First-principles data

1. ordered MgSe0.5S0.5 (R-3m, #166), temperature: 300: Boltzmann equation in r2SCAN direction-averaged lattice contribution to the thermal conductivity at room temperature from Boltzmann transport theory at the r2SCAN level 5.48 W m⁻¹ K⁻¹, minimum over directions of the lattice thermal conductivity κl at room temperature from r2SCAN Boltzmann transport 5.41 W m⁻¹ K⁻¹, κL,max/κL,min at room temperature (r2SCAN, BTE) 1.02, r2SCAN average phonon linewidth-to-frequency ratio at room temperature 2.3 %, wave-like tunneling fraction of the lattice thermal conductivity at room temperature calculated with r2SCAN 3.73 %
2. PaVO5 (C2/c, #15): r2SCAN meta-GGA net spin moment 0.00 μ_B/atom
3. CdSc2S4 (Fd-3m): TASK calculated min. direct gap minus Eg (TASK mGGA) 0.00 eV
4. FeCo2Ni8 (C2/m, #12), double counting: fixed, bands: r2scan, kelvin: 600: r2SCAN+DMFT at 600 K with a fixed double counting, paramagnetic, with an assumed rate for phonons dc resistivity ρ at T = 600 K (DMFT) 52.9 micro-ohm cm, paramagnetic-state thermoelectric power at 600 K from dynamical mean-field theory 16 uV/K
5. Y4Pd3Al16 (P4/mmm, #123): r2SCAN meta-GGA net spin moment 0.00 μ_B/atom
6. SrPtIn4 (Cmcm), (010) surface: r2SCAN+rVV10 work function Φ 4.11 eV
7. (11-20)-oriented Ba3As2P surface (P-62m, #189): r2SCAN+rVV10 specific surface energy 0.68 J/m^2
8. ZrVN (P4/nmm): r2SCAN meta-GGA crystallographic density Dx 6.78 g cm⁻³, decomposition energy (negative if stable) -54 meV atom⁻¹, cohesive energy Ec 6.41 eV per atom, Fermi-level density of states 0.35 per eV per atom
9. Fe4Co3Ge (R-3m, #166): r2SCAN meta-GGA net spin moment 2.04 μ_B/atom
10. CdGeP2 chalcopyrite: Boltzmann equation in r2SCAN+rVV10 off-diagonal share of the lattice thermal conductivity at room temperature from r2SCAN Boltzmann transport 0.98 %, κL,max/κL,min at room temperature (r2SCAN, BTE) 1.04, minimum over directions of the lattice thermal conductivity κl at room temperature from r2SCAN Boltzmann transport 13.67 W m⁻¹ K⁻¹, mean relative spectral width of the phonon modes at room temperature from Boltzmann transport theory at the r²SCAN level 0.68 %, direction-averaged lattice contribution to the thermal conductivity at room temperature from Boltzmann transport theory at the r2SCAN level 14.05 W m⁻¹ K⁻¹; vs experiment: thermal conductivity 11 W/(m K) (300 K)
11. langasite-type Ba3Ga3TaSi2O14: Boltzmann equation in r2SCAN off-diagonal share of the lattice thermal conductivity at room temperature from r2SCAN Boltzmann transport 12.81 %, κL,max/κL,min at room temperature (r2SCAN, BTE) 1.46, lattice thermal conductivity along the least conductive direction at room temperature (r2SCAN) 2.53 W m⁻¹ K⁻¹, mean relative spectral width of the phonon modes at room temperature from Boltzmann transport theory at the r²SCAN level 2.45 %, direction-averaged lattice contribution to the thermal conductivity at room temperature from Boltzmann transport theory at the r2SCAN level 2.92 W m⁻¹ K⁻¹
12. (114)-oriented Ca3Mg4In4 surface (Immm, #71): r2SCAN meta-GGA specific surface energy 0.76 J/m^2
13. stannite Cu2ZnSiTe4, temperature: 300: Boltzmann equation in the hybrid HSE06 average κL at room temperature (HSE06, BTE) 7.20 W m⁻¹ K⁻¹, LTC in the most thermally resistive direction at room temperature from the phonon Boltzmann equation at the HSE06 level 6.10 W m⁻¹ K⁻¹, max-to-min anisotropy ratio of the phonon thermal conductivity at room temperature from HSE06 BTE calculations 1.27, average fractional linewidth Γ/ω at room temperature from the HSE06 phonon BTE 1.10 %, fractional contribution of the wave-like channel to κph at room temperature (BTE, HSE06 force constants) 1.00 %
14. CrB-type MnB: r2SCAN meta-GGA net spin moment 1.04 μ_B/atom; vs experiment: saturation moment per atom 0.77 μB (10 K, vibrating-sample magnetometry)
15. Mg2FeIr5B2 (P4/mbm, #127): r2SCAN meta-GGA crystallographic density Dx 14.07 g cm⁻³, decomposition energy (negative if stable) -52 meV atom⁻¹, cohesive energy Ec 6.10 eV per atom, Fermi-level density of states 0.27 per eV per atom
16. Y4MgS7 (Cm): HSE06 hybrid DFT calculated bandgap energy 1.80 eV